Calculated properties

At the HISS+SOC level, monoclinic In₃Al₃As₅Sb in Cm shows a theoretical energy band gap of 1.41 eV. At the vdW-DF3-opt2 level, trigonal ZnYAl₄ in P3̄m1 shows a theoretical energy band gap of 0.00 eV. At the M06-HF level, trigonal CaCd₂Sb₂ in P3̄m1 (at 2 GPa) shows a theoretical energy band gap of 5.33 eV. At the hybrid DFT (HSE06) level, hexagonal Y₂O₃ in P3̄m1 shows a theoretical energy band gap of 5.79 eV. Experimentally, Y2O3 (bixbyite, Ia-3) has a band gap of 5.5 eV.